crystal	space group	theory	result	measured
CaSc4Ag5	P4/mmm	r²SCAN	mean Bader charge (Ca) 1.32 e; mean Bader charge (Sc) 1.55 e; mean Bader charge (Ag) -1.50 e	-
MgGa2S4 (magnesium thiogallate)	No. 15	r²SCAN	volume 21.1 Å³ per atom	volume 20.81 Å³/atom (diffraction)
Ti4TaMo	No. 12	r²SCAN	resistivity times mean free path along worst axis 15.2 ×10⁻¹⁶ Ω m²	-
ZnIn2SnO6	No. 146	r²SCAN	electrons per atom (filled shells, Sn 5s) 0.6; band centre from the valence band top (filled shells, Sn 5s) -6.05 eV; electrons per atom (filled shells, Sn 5p) 0.9; band centre from the valence band top (filled shells, Sn 5p) -3.47 eV; electrons per atom (filled shells, O 2p) 5.0; band centre from the valence band top (filled shells, O 2p) -2.08 eV	-
ScBi2	No. 139	r²SCAN+rVV10	unscreened plasma energy of free electrons 4.37 eV; least unscreened plasma energy over polarisations 3.72 eV; lowest plasmon 15.49 eV; plasmonic quality −ε1/ε2 at 633 nm 0.26; sunlight absorbed by an opaque piece 38 %; daylight through a 10 nm film 22 %	-
Ca3DyAs3	Cc	r²SCAN+rVV10 shifted to the HSE06 gap	refractive index at 589 nm (at 7° from c) 3.96; refractive index at 589 nm (nearly perpendicular to the bc plane) 4.09; refractive index at 589 nm (along b) 4.30	-
SrAu2BiSb	No. 11	r²SCAN+rVV10	bulk modulus 68 GPa	-
MgSb2F8	C2/m	r²SCAN+rVV10 shifted to the HSE06 gap	refractive index at long wavelengths 1.65; electronic permittivity 2.71; refractive index at 589 nm 1.67; birefringence at long wavelengths 0.056; birefringence at 589 nm 0.061; Abbe number 36	-
C13H8ClCuN5O	No. 11	r²SCAN+rVV10	mean Bader charge (Cu) 1.06 e; mean Bader charge (C) 0.49 e; mean Bader charge (O) -1.24 e; mean Bader charge (N) -1.29 e; mean Bader charge (H) 0.12 e; mean Bader charge (Cl) -0.65 e	-
CsAg2InCl6	No. 146	r²SCAN+rVV10 shifted to the HSE06 gap	onset of direct absorption at 1 per μm 3.76 eV; computed onset above band gap 0.69 eV; onset of direct absorption at 10 per μm 4.56 eV; direct absorption at 589 nm 0.00 per μm; efficiency of an ideal solar cell 0.5 μm thick by direct absorption 0.8 %	-
ZrPdZn	No. 189	r²SCAN	states at the Fermi level 0.60 per eV per atom	-
Cs2TcI2Br4	No. 139	r²SCAN+rVV10	field gradient Vzz (Br) 31.6 ×10²¹ V/m²; field gradient's asymmetry (Br) 0.03; quadrupole coupling size (Br) 236 MHz; highest NQR line (Br) 118 MHz	-